Computed values

According to G0W0 from r2SCAN, defect chalcopyrite CdIn2Te4 (after r2SCAN+rVV10 structural relaxation) has a calculated direct band gap of 1.87 eV. As measured, it has a smallest direct gap of 1.25 eV.
According to r2SCAN+rVV10, cubic ITl has a calculated direct band gap of 2.34 eV. When ITl (Cmcm) is measured, the band gap is 2.8 eV.
According to r2SCANh, BiCu3S3 in P212121, No. 19 has a highest Γ-point phonon frequency including LO-TO splitting of 345 cm^-1.
At the PBE+D3 level, NiO in Fm-3m (remark: D3 may have made this false; in its own antiferromagnetic order) shows a net magnetic moment μ of 0.0 μB per atom.
At the r2SCANh level, BiGeRbS4 in P21/c, No. 14 shows a formation enthalpy of -0.8 eV atom⁻¹.
According to PBE+D3, AlB2-type B2Lu has a formation enthalpy of -0.8 eV atom⁻¹.
At the revPBE level, FeGe3K2Se8 in P21, No. 4 (remark: it relaxed far from the starting structure) shows a lattice parameter a of 7.693 angstrom, a cell parameter along the b axis of 13.798 angstrom, a lattice parameter c of 18.226 angstrom and a lattice angle β of 97.13 degrees.
According to GGA-PBE, pyrite-type SiAs2 in Pa-3 has an atomic volume of 19 Å3/atom. Experimentally, it has a volume of 18.21 Å³/atom (diffraction).
According to DFT-LDA, A15 Nb3Pb in Pm-3n, No. 223 has a formation enthalpy of 0.1 eV atom⁻¹. Experimentally, it has a formation enthalpy of -41.6 kJ/mol (high-temperature direct synthesis calorimetry).
According to r2SCAN+D3, Yb in Fm-3m, No. 225 has a lattice parameter a of 5.140 angstrom. Experimentally, it has a = 5.46 Å (fcc, 298 K).
At the HSEsol level, antifluorite K2S shows a lattice parameter a of 7.330 angstrom. Experiment gives it a = 7.4 Å (cF12).
According to vdW-DF-cx, LiCa3OsO6 in R-3c (remark: in its own antiferromagnetic order) has a net magnetic moment μ of 0.0 μB per atom.
At the optB88-vdW level, pyrite-type MnTe2 shows a spin moment per Mn atom of 3.28 Bohr magnetons. When it is measured, the ordered moment is 5 μB (pyrite, for Mn).
At the revPBE+D3 level, cubic Cl2Sr shows a high-frequency relative permittivity of 2.87. As measured, it has an electronic permittivity of 2.72 (fluorite, low temperature).
At the optB88-vdW level, beta-MgMoO4 shows a formation enthalpy of -2.6 eV atom⁻¹. In the lab, it shows a formation enthalpy of -335.5 kcal/mol (298 K).
At the vdW-DF-cx level, monticellite (CaMgSiO4) in Pnma shows a C33 of 220 GPa, a C44 of 60.9 GPa and a C66 of 48.8 GPa.
According to HSEsol, cubic double perovskite Ba2MgO6W has a static relative permittivity of 21. In the lab, Ba2MgO6W (Fm-3m) shows a static permittivity of 19 (complex perovskite, at microwave frequency).
At the PET-OMat (a learned potential that was trained on PBE), at its own relaxed structure and not DFT's level, W5Si3-type Si3V5 shows an atomic volume of 13 Å3/atom. In the lab, it shows a volume of 13.21 Å³/atom (diffraction).
According to PBE0, tetragonal BiOI in P4/nmm (remark: the highest polar mode's) has a zone-center transverse-optic mode frequency ωTO of 472 cm^-1.
According to RPA, Br3In in C2/m, No. 12 (after r2SCAN+rVV10 structural relaxation) has a formation enthalpy of -1.0 eV atom⁻¹. Measurements on it find a formation enthalpy of -97.2 kcal/mol (298 K).
At the r2SCAN meta-GGA level, chalcopyrite GeP2Zn shows a calculated E_gap of 1.4 eV. As measured, it has a band gap of 2.05 eV (experimental pseudodirect gap quoted from Landolt-Börnstein).
According to vdW-DF-cx, B2 PdSc has a formation enthalpy of -0.9 eV atom⁻¹. Experimentally, PdSc (Pm-3m) has a formation enthalpy of -178.6 kJ/mol, or -0.9255 eV/atom (powder, direct synthesis calorimetry).
At the SCAN level, rock-salt MgS shows a G_iso of 58.2 GPa, a polycrystalline Young's modulus E of 141 GPa, a Poisson's ratio (polycrystalline average) of 0.210, a C11 of 154 GPa, a C12 of 44.7 GPa and a C13 of 44.7 GPa.
At the rVV10 level, Au3Tm in Pmmn, No. 59 shows an atomic volume of 20 Å3/atom. In experiments on it, the volume is 18.83 Å³/atom (diffraction).
According to CAM-B3LYP, Ba2O11Te2V2 in P21/m, No. 11 (at the r2SCAN geometry) has a calculated direct band gap of 7.71 eV.
At the G0W0 and the Wannier-Mott model, for the lowest exciton, which may be dark or indirect level, β-BiKSe2 (after r2SCAN+rVV10 structural relaxation) (remark: estimated for the indirect exciton, with the direct one at 2.26 eV, and with the binding by the Wannier–Mott model) shows a calculated optical (excitonic) gap of 1.89 eV. When it is measured, the optical gap is 1.09 eV (at room temperature, by diffuse reflectance, on a powder).
According to r2SCANh, skutterudite CeFe4P12 has a G_iso of 149 GPa, a polycrystalline Young's modulus E of 344 GPa, a Poisson's ratio (polycrystalline average) of 0.154, a C11 of 376 GPa, a C12 of 60.7 GPa and a C13 of 60.7 GPa.
According to r2SCAN+rVV10, columbite CaNb2O6 has a cohesive energy (Ec) of 6.82 eV atom⁻¹.
According to BEEF-vdW, V2GeC in P63/mmc has a G_iso of 101 GPa, a polycrystalline Young's modulus E of 256 GPa, a Poisson's ratio (polycrystalline average) of 0.261, a C11 of 286 GPa, a C12 of 116 GPa and a C13 of 130 GPa.
At the r2SCAN+D3 level, BSb in F-43m, No. 216 shows a lattice parameter a of 5.226 angstrom.
According to SCAN, spinel Cr2MnS4 has a formation enthalpy of -1.1 eV atom⁻¹.
At the revPBE level, 1T-S2Zr (remark: it relaxed far from the starting structure) shows a lattice parameter a of 3.711 angstrom and a lattice parameter c of 8.457 angstrom. Experiment gives S2Zr (P-3m1) a = 3.661, c = 5.825 Å (CdI2 type).